Simulation summary

* CoCl3 (R-3), sheet, 1 layer: DFT-LDA (remark: doubtful: it includes the strain energy of another functional's geometry) heat of formation -0.86 eV per atom
* Mg4IrCu2, (0001) surface slab, thickness ≈ 14 Å, indices referred to the ordered cell: optB88-vdW work function φ 3.36 eV
* InGaZnO4 (Cmcm): B3LYP calculated width of the largest electronic gap close to EF 3.061 eV, calculated energy gap between occupied and unoccupied states 3.061 eV [experiment: InGaZnO4 (R-3m): band gap = 3.27 eV (powder, optical gap)]
* Ga5N2As2Sb (#160), Ge atom occupying an As lattice site (site 1 of 2), substitution level 1/8: HSE (remark: doubtful: it includes the strain energy of another functional's geometry) substitution energy 1.28 eV
* TaMo3Se6Te2 (#187), In atom occupying a Mo lattice site (site 2 of 2), dopant: In, 11.1%: r2SCAN+rVV10 near-Fermi-level density of states (DOS, window half-width ≈ 0.4 eV) 0.413 states/eV per atom
* Ti2MoNi9 (#123): HSE near-Fermi-level density of states (DOS, window half-width ≈ 0.4 eV) 0.797 states/eV per atom
* NbAl4 (#8): SevenNet-l3i5 (machine-learned potential) θD from elastic constants 340.4 K
* Rb2K2CdBi2 (#166), Tl atom occupying a Cd lattice site, substitution level 1/4: r²SCAN a 6.317 Å, unit-cell parameter c 30.60 Å, average of the 2 shortest interatomic distances from the doping site 2.879 Å, ΔV/V (per-atom volumes) 1.950 %